TaSiC<sub>2</sub> (space group P6<sub>3</sub>mc) by SevenNet-0 (machine-learned potential) => elastic constant C44 54.79 GPa, Poisson's ratio (Hill average) 0.340, longitudinal speed of sound in a polycrystal 6.085 km/s, transverse speed of sound in a polycrystal 2.997 km/s, elastic Debye temperature 434.8 K
TiSi<sub>2</sub>O<sub>6</sub> (space group C222) by HSE06 => calculated smallest direct gap 5.897 eV
TiWO<sub>4</sub> (space group Pc) by r2SCAN => density of states within about 0.4 eV of the Fermi level 0.482 states/eV per atom
titanium orthosilicate (space group F-43m), under 2 GPa by BLYP (remark: doubtful) => hole mass (harmonic mean over directions) 1.649 m_e
TiMg (space group P4/mmm) by PBEsol => density 3.193 g/cm³, mean distance to the nearest neighbour 2.884 Å, lattice constant a 2.884 Å, lattice constant c 4.513 Å, shortest distance from Ti to another atom 2.884 Å
SnZnSe2 (space group R-3m) by PBE => formation energy -0.44 eV per atom
MgZnTe2 (space group Cm) by PET-OMat-S (machine-learned potential) => energy relative to the Cm order with 58% unlike pairs 5.901 meV/atom
ScAlN<sub>2</sub> (space group R-3m) by r²SCANh => calculated band gap 1.88 eV
AgCo (space group P-6m2) by r2SCAN => volume 14.4 Å³ per atom
Cu3Te2Se (space group P-6m2) by PBE => formation energy 0.12 eV per atom
CdZn<sub>5</sub>O<sub>6</sub> (space group Cm), +1.2% (100) biaxial strain by PET-OMAD-S (machine-learned potential) => volume 12.6 Å³ per atom
ZrSi2O6 (space group C222), -3% biaxial strain in the (100) plane by PBEsol => longest distance from Si to its first shell of neighbours 1.618 Å, strain normal to the (100) plane 2.943 %
ZrTa (space group R-3m) by EAM (force field) => volume 20.6 Å³ per atom
RuNiGeSi (space group Pmn2<sub>1</sub>), uniaxial strain ∥ [100]: -3%, transverse dimensions constant by MACE-MPA-0 (machine-learned potential) => energy relative to the unstrained cell 7.900 meV/atom, uniaxial stress, positive in tension -6.434 GPa
Hf<sub>5</sub>ZrN<sub>6</sub> (space group C2/m), -3% (001) biaxial strain by PBEsol => longest distance from Zr to its first shell of neighbours 2.263 Å, strain normal to the (001) plane 2.746 %
WMo<sub>3</sub> (space group P2/m) by PBEsol => lowest optical phonon at the zone centre (negative if imaginary) 144.1 cm⁻¹
wurtzite beryllium sulfide by PBE => lattice constant a 3.439 Å, lattice constant c 5.667 Å, density 2.350 g/cm³, mean distance to the nearest neighbour 2.110 Å, shortest distance from S to its first shell of neighbours 2.110 Å, longest distance from S to its first shell of neighbours 2.120 Å; vs measured: BeS (cubic, F-43m): density 2.36 g/cm³ (298 K)
Hg<sub>3</sub>S<sub>2</sub>Se (space group C2) by PBE+D3(BJ) => volume 24.6 Å³ per atom
BiGa2N3 (space group P3m1) by r2SCAN (remark: without LO-TO splitting) => highest zone-center phonon 624 cm⁻¹
InSbSeTe<sub>2</sub>, 2D sheet by revPBE (remark: without LO-TO splitting) => highest zone-center phonon 174 cm⁻¹
HfTiO4 (space group Cm), -2% uniaxial strain along [010] by PBE => energy relative to the unstrained cell 3.165 meV/atom, uniaxial stress, positive in tension -3.652 GPa
Zn<sub>2</sub>Si<sub>2</sub>C<sub>3</sub> (space group R3m) by PBE => density of states within about 0.2 eV of the Fermi level 0.176 states/eV per atom
hexagonal-diamond germanium (space group P6<sub>3</sub>/mmc), uniaxial [11-20] strain of +2% by PET-OMAD-S (machine-learned potential) => volume 23.0 Å³ per atom; vs measured: unstrained Ge (Fd-3m): volume 22.63 Å³/atom (298 K, diffraction)
Ge3Si (space group R3m) by PET-OMat-S (machine-learned potential) => volume 22.9 Å³ per atom
RuCo<sub>3</sub>Si<sub>8</sub> (space group C2/m), under 4.5 GPa by MACE-MPA-0 (machine-learned potential) => volume 13.2 Å³ per atom
NaLi<sub>2</sub>Sc<sub>3</sub>N<sub>3</sub>Cl<sub>3</sub> (space group Cm), +2.4% (010) biaxial strain by r²SCAN+rVV10 => energy relative to the unstrained cell 7.231 meV/atom, mean in-plane stress, positive in tension 3.128 GPa
orthorhombic perovskite sodium magnesium fluoride by PBEsol => lowest optical phonon at the zone centre (negative if imaginary) 89.48 cm⁻¹, mean electronic relative permittivity 1.958, long-wavelength refractive index (mean over directions) 1.399; vs measured: refractive index 1.364 (at 589 nm, 298 K, mean refractive index in sodium light)
HgZnSeTe (space group P3m1), on the lattice of HgZnSTe by mBJ => calculated band gap 0.53 eV
ZrRuCo<sub>5</sub>Ge<sub>6</sub> (space group Cmm2) by MACE-MPA-0 (machine-learned potential) => lowest optical phonon at the zone centre (negative if imaginary) -55.28 cm⁻¹
ZnAl<sub>2</sub>GeN<sub>4</sub> (space group Pm), lattice parameters set to ZnAl<sub>2</sub>SnN<sub>4</sub> values by PBE => calculated band gap 1.11 eV
hcp Co (space group P63/mmc) by MEAM (force field) => lowest optical phonon at the zone centre (negative if imaginary) 157.4 cm⁻¹
MgCdSnO<sub>3</sub> (space group P4mm) by HSEsol => calculated band gap 0.52 eV